Simulation summary

## orthorhombic Ga$_5$NP$_3$As(100) slab (No. 44), 5.6 Å film
DFT-LDA results
remark: doubtful: it includes the strain energy of another functional's geometry
surface energy: 1.01 J/m2

## bixbyite La$_2$O$_3$, Ti at the La position (site 2 of 2), 1 in 16
SevenNet-l3i5 (machine-learned potential) results
substitution energy: 2.14 eV

## orthorhombic Ba$_2$CdAs$_2$ (No. 36)
DFT (PBEsol) results
volume: 31.4 Å³/atom
measured: volume = 32.18 Å³/atom (150 K, diffraction)

## TiNbRu4Al2 (R-3m), (10-10) surface, 6.2 Å film
r2SCAN meta-GGA results
remark: doubtful: it includes the strain energy of another functional's geometry
surface energy: 2.96 J/m2